Computed values

crystal & space group & system & method & average volume per atom [A^3/atom] & observed \\
\hline
VTi$_2$Si$_2$ & P4/mbm & - & r²SCAN & 14.5 & - \\
YSO & P1 & - & PBEsol & 17.4 & - \\
MoWY$_2$Si$_2$C & Cm & -2% axial strain in the [001] direction & SOGGA11 & 17.8 & - \\
C$_{12}$H$_4$Br$_4$O$_2$ & P2$_1$/c & at 6 GPa & r²SCAN+D3(BJ) & 11.7 & C12H4Br4O2 (P21/c) at ambient pressure: volume 14.55 Å³/atom (100 K, diffraction) \\
ordered HfIrCoIn$_{0.5}$Ga$_{0.5}$ & P-4m2 & - & r²SCAN & 15.5 & - \\
RbGeO & I4/mmm & at 2 GPa & r²SCAN & 24.4 & - \\
Ta$_5$Zr$_3$N$_8$ & Amm2 & - & r²SCAN+SOC & 11.1 & - \\
Cu$_2$CaAsSb & P3m1 & - & r²SCAN & 21.2 & - \\
Al$_2$Co & I4/mmm & - & PBEsol & 12.5 & - \\
Be4ZnSe5 & I-4m2 & - & r²SCAN & 18.3 & - \\
chalcopyrite zinc germanium diarsenide & I-42d & at 0.5 GPa & LDA & 22.0 & ZnGeAs2 (I-42d) at ambient pressure: volume 22.40 Å³/atom (diffraction) \\
CH$_6$F$_6$N$_3$As & R-3m & at 1.5 GPa & r²SCAN+D3(BJ) & 8.8 & - \\